Simulation summary

Calculations on HfO6SnSr2 (space group P4/m, #83) (external pressure of 4 GPa) with CHGNet 0.3.0+D3(BJ) (machine-learned potential) yield an average volume per atom of 13.3 Å^3/atom.
Calculations on MgSe2Zn (space group P3m1, #156) with DFT-PBE yield a hole effective mass (harmonic mean over directions) of 0.347 m_0, a G_VRH of 19.51 GPa, a polycrystalline Young's modulus (Hill) of 51.75 GPa, a C11 of 77.21 GPa and a C12 of 38.39 GPa.
Calculations on beta-NOTa with HSE06@PBE yield a computed lowest direct band-gap energy E_dir of 3.530 eV. Experiment gives NOTa (P21/c) a smallest direct gap of 2.67 eV (powder, optical).
Calculations on GeNiPdSi (space group Pm, #6) with SevenNet-l3i5 (machine-learned potential) yield an average volume per atom of 14.4 Å^3/atom.
Calculations on CoPtCu (space group P3m1) with EAM (force field) yield an average volume per atom of 12.4 Å^3/atom.
Calculations on Ho2O2Te (space group P-3m1) (on the lattice of Ho2O2Se) with DFT-PBE yield a total magnetic moment per atom of 1.56 μB/atom.
Calculations on MnCo2 (space group P-3m1) (+2% uniaxial strain along [1-100]) with PET-OMat-S (machine-learned potential) yield an average volume per atom of 10.8 Å^3/atom.
Calculations on Al6AuCuHf4 (space group C2/m, #12) with DFT-PBEsol yield a d_min(Al–first shell) of 2.509 angstrom and a longest Al–X distance (X = first-shell neighbor) of 3.087 angstrom.